| Formula | Symmetry | Case | Method | V/N [Å3/atom] | expt. |
|---|---|---|---|---|---|
| F6K2LaNa | I4/m, No. 87 | biaxially strained by -1.5% in the (001) plane | SevenNet-l3i5 (machine-learned potential) | 18 | - |
| Co4MnTi | F-43m, No. 216 | biaxially strained by +1.5% in the (001) plane | PBEsol | 12 | - |
| CdP2Rb2Sr | P-4m2, No. 115 | - | HSE06 | 32 | - |
| AuCu3 | I4/mmm | +3% uniaxial strain along [001] | PBEsol | 13 | unstrained AuCu3 (Pm-3m): volume = 13.08 Å³/atom (diffraction) |
| Ta2W5 | C2/m, No. 12 | biaxially strained by +1% in the (001) plane | EAM (force field) | 17 | - |
| Cu2GeHgSe3Te | Cm, No. 8 | +3.6% uniaxial deformation along [010] | r²SCAN | 25 | - |
| HfMo4O16Zr | C2, No. 5 | under 20 GPa pressure | SevenNet-0 (machine-learned potential) | 11 | - |
| C5Hf4Nb | I4/m, No. 87 | - | HSE06 | 12 | - |